Calculated properties

Formula  Symmetry  Case  Theory  Remark  Result  measured
BaLa2Se4  Fd-3m, cubic  -  DFT (r2SCAN)  without LO-TO splitting  top zone-centre optical mode 178 cm-1  -
Ti3Cu2Pd  P4/mmm, tetragonal  on the lattice of Ti3Ir2Pd  WC  -  density of states within about 0.2 eV of the Fermi energy 1.489 states/eV per atom  -
CsKAl2Pb2  P4mm, tetragonal  on the lattice of CsKIn2Pb2  DFT (PBEsol)  -  mean nearest-neighbor separation 3.201 angstrom; mean distance d_avg of the 4 nearest atoms from the Al site 2.956 angstrom  -
ScPt2Zn3  P6/mmm, hexagonal  -  hybrid DFT (HSE06)  without LO-TO splitting  top zone-centre optical mode 290 cm-1  -
Li3MgLa2Pd4  C222, orthorhombic  -  r2SCAN+SOC  doubtful  energy relative to the composition-weighted average of Mg2LaPd2 and Li2LaPd2 in their I4/mmm forms -10.82 meV per atom  -
LiZnPSe4  I-4  -  MACE-MPA-0 (machine-learned potential)  -  shear modulus (VRH average) 10.32 GPa; polycrystalline Young's modulus (Hill) 26.85 GPa; C11 36.41 GPa; C12 11.72 GPa; C13 18.99 GPa; C33 30.56 GPa  -
YCuP  P-62m, hexagonal  -  MS-PBEl  -  calculated bandgap 0.00 eV  -
β-PbO2  P42/mnm, tetragonal  +0.75% uniaxial strain along [100]  r2SCAN+rVV10  -  E_strain 0.082 meV per atom; applied uniaxial stress (σ > 0 for tension) 0.364 GPa  -
AgAlS2  P-4m2, tetragonal  at 0.5 GPa  r2SCANh  -  average volume per atom 20.9 Å³/atom  AgAlS2 (P3m1) at ambient pressure: volume = 18.14 Å³/atom (diffraction)
MgNi2AsP  Fmm2, orthorhombic  -  DFT (PBEsol)  -  average volume per atom 14.1 Å³/atom  -
Hg4SSe3  P3m1  on the lattice of Cd4SSe3  r2SCAN+D3(BJ)  -  calculated bandgap 0.00 eV  -
CaBeSbH  P3m1, trigonal  -  DFT (PBEsol)  without LO-TO splitting  top zone-centre optical mode 1492 cm-1  -
MgIn2S4  I-42m  on the lattice of MgIn2Se4  DSH  -  calculated bandgap 3.24 eV  -
Nb3Mo5  Im-3m, cubic  -  DFT (PBEsol)  -  B0 247 GPa  -
Mg3Pt2PdGa3  P-62m, hexagonal  -  hybrid DFT (HSE06)  -  average volume per atom 16.9 Å³/atom  -
GdGa3O6  R3, rhombohedral  -2.4% uniaxial strain along [0001]  DFT (r2SCAN)  -  lowest ω_opt(Γ) (< 0 if imaginary) 124.7 cm-1  -